First-principles data

[r²SCAN+U] CrPaTaO₆ (chromium protactinium tantalum oxide) (C2/c): V/N = 13.6 Å3/atom
[r2SCAN meta-GGA] Tb₂ReB₆ (terbium rhenium boride) (Pbam): V/N = 10.9 Å3/atom
[r2SCAN meta-GGA] Sc₆O₅ (scandium oxide) (C2/m): V/N = 12.1 Å3/atom
[r²SCAN+rVV10] Hg₂SeAt (C2): V/N = 34.0 Å3/atom
[r2SCAN meta-GGA] CaRu2Ga2B (P4/mmm): V/N = 15.9 Å3/atom
[r²SCAN+rVV10] Sr₄N₂Cl (R3̄m): V/N = 25.6 Å3/atom
[r2SCAN meta-GGA] SrPuO₄ (strontium plutonium oxide) (C2/m): V/N = 13.6 Å3/atom
[r2SCAN meta-GGA] Ti₂VCu intermetallic (P4/mmm): V/N = 15.1 Å3/atom
[r²SCAN+U] Na₅Ca₂Fe₃P₆O₂₄ (P1): V/N = 11.5 Å3/atom
[r2SCAN meta-GGA] Ag3Au3Zn10 (P-62m): V/N = 16.0 Å3/atom
[r²SCAN+rVV10] Rb₂Au₂TiS₄ (rubidium gold titanium sulfide) (P4₂/mcm): V/N = 24.9 Å3/atom
[r2SCAN meta-GGA] Hf₄Ru₅Sn intermetallic (P4/mmm): V/N = 16.8 Å3/atom
[r2SCAN meta-GGA] ScRh₃P₂ (scandium rhodium phosphide) (C2/m): V/N = 14.7 Å3/atom
[r2SCAN meta-GGA] HfNi₃ intermetallic (R3̄m): V/N = 12.6 Å3/atom
[r²SCAN+rVV10] CsYS₄ (cesium yttrium sulfide) (P4/nbm): V/N = 25.2 Å3/atom
[r²SCAN+rVV10] K2TlScCl6 (R3): V/N = 30.5 Å3/atom
[r2SCAN meta-GGA] RuO₂ (ruthenium oxide) (Pbcn): V/N = 10.3 Å3/atom [observed: RuO2 (P42/mnm): volume 10.45 Å³/atom (diffraction)]
[r2SCAN meta-GGA] TaNbCo₂Sn₂ intermetallic (Pm): V/N = 17.3 Å3/atom
[r2SCAN meta-GGA] Zr₂CoPt₉ intermetallic (P4/mmm): V/N = 15.7 Å3/atom
[r²SCAN+rVV10] RbBiMnTe₃ (rubidium bismuth manganese telluride) (P2₁/m): V/N = 37.1 Å3/atom
[r2SCAN meta-GGA] LaNiSb₂ (lanthanum nickel antimonide) (I4/mmm): V/N = 24.7 Å3/atom
[r2SCAN meta-GGA] Ru₂Ir intermetallic (Pnma): V/N = 13.7 Å3/atom
[r2SCAN meta-GGA] SrNi₄Sn₁₂ intermetallic (Im3̄): V/N = 23.0 Å3/atom
[r2SCAN meta-GGA] BaAl2Si2 (P-3m1): V/N = 24.3 Å3/atom [observed: BaAl2Si2 (Pnma): volume 23.17 Å³/atom (90 K, diffraction)]